DFT results

Q: What does GGA-PBE give for MgCoGe (space group P4/nmm)?
A: The magnetization M is 0.0 Bohr magnetons per atom.

Task: estimate the r²SCANh result for Mg2HfTiO6 (space group R3).
Answer: magnetization M 0.0 Bohr magnetons per atom

Q: What does r²SCAN+rVV10 give for UMnCN (space group Pnma)?
A: The magnetization M is 0.0 Bohr magnetons per atom.

Q: What does GGA-PBE give for ScTa2B2O (space group Cmmm)?
A: The magnetization M is 0.0 Bohr magnetons per atom.

Q: What does r²SCAN+rVV10 give for Cu2SeS3 (space group R-3)?
A: The magnetization M is 0.0 Bohr magnetons per atom.

Task: estimate the r2SCAN meta-GGA result for YCuP (space group P63/mmc).
Answer: magnetization M 0.0 Bohr magnetons per atom

Task: estimate the r2SCAN meta-GGA result for Cs2HgF4 (space group I4/mmm).
Answer: magnetization M 0.0 Bohr magnetons per atom

Task: estimate the r2SCAN meta-GGA result for K2NiO2 (space group R-3m).
Answer: magnetization M 0.0 Bohr magnetons per atom

Task: estimate the r2SCAN meta-GGA result for BaLa2S4 (space group I-42d).
Answer: magnetization M 0.0 Bohr magnetons per atom

Q: What does HSE06 hybrid DFT give for β-bismuth iron oxide (space group Pnma)?
A: The magnetization M is 0.0 Bohr magnetons per atom.
When BiFeO3 (perovskite) is measured, the saturation moment per atom is 0.01 μB (in a saturating field, 5 K, weak ferromagnetism of canted antiferromagnet, epitaxial film, SQUID magnetometry).

Q: What does r2SCAN meta-GGA give for Li8CeC (space group I4/mmm)?
A: The magnetization M is 0.0 Bohr magnetons per atom.

Task: estimate the r²SCAN+U result for Li2GaMoO4 (space group P2/c).
Answer: magnetization M 0.0 Bohr magnetons per atom

Task: estimate the r²SCAN+U result for K3Ti2V2F13 (space group I4/mmm).
Answer: magnetization M 0.0 Bohr magnetons per atom

Task: estimate the GGA-PBE result for BiOF (bismuthyl fluoride) (space group I4/m).
Answer: magnetization M 0.0 Bohr magnetons per atom

Q: What does r²SCAN+U give for Fe3Ti5O12 (space group P1) (remark: the magnetic order is undecided)?
A: The magnetization M is 0.1 Bohr magnetons per atom.

Q: What does r2SCAN meta-GGA give for Eu3Au2Zn2As4 (space group P-3m1) (remark: the magnetic order is undecided)?
A: The magnetization M is 1.9 Bohr magnetons per atom.

Task: estimate the r2SCAN meta-GGA result for Cs2TiCl4 (space group Cmcm).
Answer: magnetization M 0.0 Bohr magnetons per atom

Q: What does r2SCAN meta-GGA give for U2O2Cl5 (space group Cmcm)?
A: The magnetization M is 0.0 Bohr magnetons per atom.

Q: What does r2SCAN meta-GGA give for Zr2CP (space group P63/mmc)?
A: The magnetization M is 0.0 Bohr magnetons per atom.

Task: estimate the r2SCAN meta-GGA result for ThVO4F (space group Cmce).
Answer: magnetization M 0.0 Bohr magnetons per atom

Task: estimate the GGA-PBE result for DyPdPtIn (space group P4/nmm) (remark: 4f moments left out).
Answer: magnetization M 0.0 Bohr magnetons per atom

Task: estimate the GGA-PBE result for NbVCl6 (space group Fdd2).
Answer: magnetization M 0.5 Bohr magnetons per atom

Q: What does r²SCAN+U give for Ba2NiReO6 (space group Fm-3m)?
A: The magnetization M is 0.3 Bohr magnetons per atom.
Measurements on Ba2NiReO6 (Fm-3m) find a saturation moment per atom of 0.1 μB.

Task: estimate the GGA-PBE result for Heusler ScPd2In.
Answer: magnetization M 0.0 Bohr magnetons per atom